Simulation summary

DFT-PBEsol predicts that Co2CrGaO6 [R3] has a volume per atom of 9.0 Å³/atom. DFT-r2SCAN gives MnCu₁₄Al [P4/mmm, No. 123] a volume per atom of 11.8 Å³/atom. DFT-HSE06 predicts that MoMg₆ [Fm-3m, No. 225] has a volume per atom of 21.8 Å³/atom. Experiment gives unstrained LaCuO3 (R-3c) a volume of 11.54 Å³/atom (diffraction). BEEF-vdW predicts that LaCuO₃ [R-3c, No. 167] (uniaxially strained by -3% along [0001]) has a volume per atom of 11.9 Å³/atom.